## In2Al2PAs3 (P-4m2), on the lattice of In2Al2PSb3
DFT (r2SCAN) results
computed minimum direct energy gap: 0.229 eV

## FeSi-type RuSi, +0.75% biaxial strain in the (001) plane
DFT (r2SCAN) results
computed minimum direct energy gap: 0.395 eV
observed: unstrained RuSi (P213): band gap = 0.26 eV (electrical transport)

## 2H-WSe2, +3% biaxial strain in the (0001) plane
optB88-vdW results
computed minimum direct energy gap: 1.138 eV
observed: unstrained WSe2 (P63/mmc): smallest direct gap = 1.69 eV (0 K, reflectance of the A exciton)

## LiTaOsSi (F-43m)
DFT (r2SCAN) results
computed minimum direct energy gap: 1.953 eV